Calculated properties

Q: What does GGA-PBEsol give for In$_3$B$_2$P$_2$As$_3$ in #8 (remark: doubtful: it relaxed to a cell whose proportions differ from the given one's by over 8%)?
A: The density of states within about 0.4 eV of the Fermi energy is 0.099 states/eV per atom.

Task: estimate the LDA result for Fe3Ni in P2/m.
Answer: density of states within about 0.4 eV of the Fermi energy 1.171 states/eV per atom, spin polarisation of the electronic states near the Fermi level -27.48 % and largest local spin magnetic moment μ$_{spin}$ 2.425 μB

Q: What does HSE06 give for palladium at the silver position ($\mathrm{Pd_{Ag}}$) in Ag$_2$Rh$_2$La$_3$Ge$_4$ in #71 (1 in 6)?
A: The density of states within about 0.4 eV of the Fermi energy is 0.441 states/eV per atom.

Task: estimate the GGA-PBEsol result for TiSi in #63.
Answer: density of states within about 0.4 eV of the Fermi energy 0.458 states/eV per atom

Task: estimate the SCAN+rVV10 result for a neutral vacancy on the carbon sublattice ($\mathrm{V_{C}}$) (site 1 of 4) in ordered Sn$_{0.5}$Si$_3$Ge$_{1.5}$C$_2$ in #8 (42-atom cell) (remark: doubtful: a label or description may not fit the structure that was computed).
Answer: density of states within about 0.4 eV of the Fermi energy 0.174 states/eV per atom

Task: estimate the GGA-PBEsol result for a neutral calcium interstitial ($\mathrm{Ca_{i}}$) in Pt$_3$CaP in #107 (25-atom cell).
Answer: density of states within about 0.4 eV of the Fermi energy 0.380 states/eV per atom

Q: What does GGA-PBEsol give for indium at the germanium position ($\mathrm{In_{Ge}}$) in Pt$_2$YGe in #62 (1 in 8)?
A: The density of states within about 0.4 eV of the Fermi energy is 0.360 states/eV per atom.

Task: estimate the LDA result for zinc at the niobium position ($\mathrm{Zn_{Nb}}$) (site 1 of 3) in 4H-NbSe$_2$ (25% Zn).
Answer: density of states within about 0.4 eV of the Fermi energy 0.628 states/eV per atom

Task: estimate the vdW-DF-cx result for Ta$_3$Ti$_5$C$_4$ in #160 (remark: doubtful: the average over energy may be far from the value at the Fermi level itself, and can even change the other way).
Answer: density of states within about 0.4 eV of the Fermi energy 0.671 states/eV per atom

Q: What does GGA-PBEsol give for Co$_5$Ir in #189?
A: The density of states within about 0.4 eV of the Fermi energy is 1.248 states/eV per atom, the spin polarisation of the electronic states near the Fermi level is -7.79 % and the largest local spin magnetic moment μ$_{spin}$ is 1.701 μB.

Q: What does HISS give for Al$_3$GaN$_3$As in #156?
A: The density of states within about 0.4 eV of the Fermi energy is 0.058 states/eV per atom.

Task: estimate the SG4 result for CuZr$_2$Ge$_4$ in #63.
Answer: density of states within about 0.4 eV of the Fermi energy 0.297 states/eV per atom

Task: estimate the optPBE-vdW result for Al$_9$LaCa$_2$ in #166.
Answer: density of states within about 0.4 eV of the Fermi energy 0.450 states/eV per atom

Task: estimate the GGA-PBEsol result for Cl substituting for C (site 3 of 4) in Ta5Nb2C7 in R-3m (14.3% Cl).
Answer: density of states within about 0.4 eV of the Fermi energy 0.323 states/eV per atom

Task: estimate the r²SCAN result for a neutral vacancy on the oxygen sublattice ($\mathrm{V_{O}}$) (next to 1 Ti) in FeTiK$_2$O$_6$ in #99 (40-atom cell) (remark: doubtful).
Answer: density of states within about 0.4 eV of the Fermi energy 0.153 states/eV per atom, spin polarisation of the electronic states near the Fermi level 34.78 % and total spin moment per cell 11.01 μB

Q: What does r2SCAN+rVV10 give for FeGe$_2$ in #140?
A: The density of states within about 0.4 eV of the Fermi energy is 0.403 states/eV per atom, the spin polarisation of the electronic states near the Fermi level is -5.48 % and the largest local spin magnetic moment μ$_{spin}$ is 1.859 μB.
Experimentally, FeGe2 (I4/mcm) has an ordered moment of 1.2 μB (tetragonal Al2Cu type, for Fe).

Task: estimate the HISS result for a neutral Pt-on-Al antisite in Ta2PtAl3 in R-3m (24-atom cell).
Answer: density of states within about 0.4 eV of the Fermi energy 0.401 states/eV per atom

Q: What does r²SCAN give for Ti$_7$GdC$_8$ in #123 (far pair)?
A: The density of states within about 0.4 eV of the Fermi energy is 0.199 states/eV per atom, the spin polarisation of the electronic states near the Fermi level is -0.35 %, the total spin moment per cell is 13.84 μB, the largest local spin magnetic moment μ$_{spin}$ is 6.814 μB and the pair association energy (negative favors association) is 0.049 eV.

Task: estimate the r²SCAN result for tin at the gallium position ($\mathrm{Sn_{Ga}}$) in Ga$_6$Y$_2$La in #162 (1 in 18).
Answer: density of states within about 0.4 eV of the Fermi energy 0.377 states/eV per atom

Q: What does GGA-PBEsol give for nickel at the aluminum position ($\mathrm{Ni_{Al}}$) in SnAl$_2$Ag$_9$ in #123 (1 in 4)?
A: The density of states within about 0.4 eV of the Fermi energy is 0.357 states/eV per atom.

Q: What does r2SCAN+rVV10+SOC give for Cu8In in I4/mmm?
A: The density of states within about 0.4 eV of the Fermi energy is 0.298 states/eV per atom.

Task: estimate the BLYP result for iron at the aluminum position ($\mathrm{Fe_{Al}}$) (next to 6 Al, 2 Cu, 4 Ni and 2 Pt) in Al$_6$Cu$_3$Ni$_2$Pt in #42 (1 in 12).
Answer: density of states within about 0.4 eV of the Fermi energy 0.360 states/eV per atom, spin polarisation of the electronic states near the Fermi level -22.15 %, total spin moment per cell 3.143 μB and largest local spin magnetic moment μ$_{spin}$ 2.702 μB

Q: What does rev-vdW-DF2 give for HfTe$_3$ in #11?
A: The density of states within about 0.4 eV of the Fermi energy is 0.311 states/eV per atom.

Task: estimate the r²SCAN result for arsenic at the tin position ($\mathrm{As_{Sn}}$) (next to 2 Ge, 1 Si and 1 Sn) in ordered Sn$_{0.375}$Ge$_{0.375}$Si$_{0.25}$ in #6 (1 in 12).
Answer: density of states within about 0.4 eV of the Fermi energy 0.163 states/eV per atom

Q: What does HSE06 give for ordered TiNiCuIn$_{0.5}$Al$_{0.5}$ in #115?
A: The density of states within about 0.4 eV of the Fermi energy is 0.353 states/eV per atom.

Task: estimate the r2SCAN+SOC result for iodine at the selenium position ($\mathrm{I_{Se}}$) (next to 3 Cu and 1 Ti) in Cu$_6$TiGeSe$_8$ in #119 (1 in 16).
Answer: density of states within about 0.4 eV of the Fermi energy 0.474 states/eV per atom

Task: estimate the MN12-L result for antimony at the molybdenum position ($\mathrm{Sb_{Mo}}$) in MoTaN in #129 (25% Sb).
Answer: density of states within about 0.4 eV of the Fermi energy 0.347 states/eV per atom

Q: What does HISS give for Hf substituting for Nb (site 3 of 4) in Ta2Nb4As3P3 in P1 (1 in 16)?
A: The density of states within about 0.4 eV of the Fermi energy is 0.161 states/eV per atom.

Q: What does GGA-PBEsol give for a neutral Y vacancy in La3Y3ScSe8 in R-3m (30-atom cell)?
A: The density of states within about 0.4 eV of the Fermi energy is 0.417 states/eV per atom.

Task: estimate the HSE06 result for antimony at the silicon position ($\mathrm{Sb_{Si}}$) (next to 4 Mo, 3 Si and 3 Ti) in Mo$_2$Ti$_4$Si$_5$ in #15 (1 in 20).
Answer: density of states within about 0.4 eV of the Fermi energy 0.322 states/eV per atom

Q: What does HSEsol give for ZnLaAsN in #186?
A: The density of states within about 0.4 eV of the Fermi energy is 0.656 states/eV per atom.

Q: What does r2SCAN+SOC give for PtAuBi6 in C2/m?
A: The density of states within about 0.4 eV of the Fermi energy is 0.468 states/eV per atom.